According to DFT-r2SCAN, BiPtSe (P213) has a theoretical band gap of 0.0 eV. In experiments on BiPtSe (pyrite type), the band gap is 0 eV (a metal, no gap).
According to r²SCAN+rVV10, InSbSe4 (P2/m) has a theoretical band gap of 0.0 eV.
At the DFT-r2SCAN level, ordered Ba0.25Sr0.75O (Pm-3m) shows a theoretical band gap of 2.9 eV.
At the DFT-r2SCAN level, Sc3RhO6 (R-3) shows a theoretical band gap of 2.3 eV.
At the DFT-r2SCAN level, PdGeF6 (R-3) shows a theoretical band gap of 2.5 eV.
At the DFT-r2SCAN level, Y5Ge4 (Cmce) shows a theoretical band gap of 0.0 eV.
According to DFT-r2SCAN, MoPt2 (Immm) has a theoretical band gap of 0.0 eV.
At the r²SCAN+rVV10 level, ordered GaTe0.25Se0.75 (P63mc) shows a theoretical band gap of 1.1 eV.
At the DFT-r2SCAN level, BaSr2SnO5 (Immm) shows a theoretical band gap of 3.4 eV.
At the DFT-r2SCAN level, CsLaNb2O7 (P4/mmm) shows a theoretical band gap of 2.1 eV.
According to DFT-r2SCAN, Sr2Zn2O2TeSe (P3m1) has a theoretical band gap of 1.5 eV.
At the r²SCAN+rVV10 level, CdZn4Te5 (P3m1) shows a theoretical band gap of 1.4 eV.
At the r²SCAN+U level, Sr3NiIrO6 (R-3c) shows a theoretical band gap of 0.1 eV.
According to r²SCAN+rVV10, BiGeTe3 (P-31m) has a theoretical band gap of 0.5 eV.
At the DFT-r2SCAN level, α-Zr2N2S shows a theoretical band gap of 0.9 eV. Measurements on Zr2N2S (P63/mmc) find an optical gap of 2.9 eV (film, nanostructure, 99 nm, ellipsometry).
According to DFT-r2SCAN, Ag6MgF8 (R-3) has a theoretical band gap of 1.1 eV.